UCoGa5 (P4/mmm): calculated and measured properties

### Lattice constant a
| source | value | notes |
|---|---|---|
| DFT (r2SCAN) | 4.202 Å | calculated |
| DFT (PBEsol) | 4.179 Å | calculated |
| lab | 4.236 Å | - |
| lab | 4.233 Å | diffraction |

### Density
| source | value | notes |
|---|---|---|
| DFT (PBEsol) | 9.312 g/cm³ | calculated |
| DFT (PBE) | 8.9 g/cm³ | calculated |
| DFT (r2SCAN) | 8.93 g/cm³ | calculated |
| lab | 8.88 g/cm³ | HoGa5Co type, single crystal, X-ray density, X-ray diffraction |